First-principles data

NaCl-type baria, external pressure of 0.5 GPa
functional: WC
cell volume per atom: 20.5 Å3/atom

Ti2NbIr (Ama2)
functional: PBEsol
cell volume per atom: 15.7 Å3/atom

CdHg2Zn2Se5 (I-4m2), under biaxial strain of +1% in the (001) plane
functional: Stillinger-Weber (force field)
cell volume per atom: 26.0 Å3/atom

Zr2TiS2Se4 (P3m1)
functional: LDA
cell volume per atom: 21.7 Å3/atom

ZnAl2SnN4 (I-4)
functional: LDA
cell volume per atom: 11.5 Å3/atom

MgNiPtZn (F-43m)
functional: r²SCAN
cell volume per atom: 13.7 Å3/atom

ZnN2 (C2/m)
functional: PBEsol
cell volume per atom: 13.0 Å3/atom

ScCo2Sn (Fm-3m)
functional: PBEsol
cell volume per atom: 14.3 Å3/atom
experiment: volume = 14.81 Å³/atom (diffraction)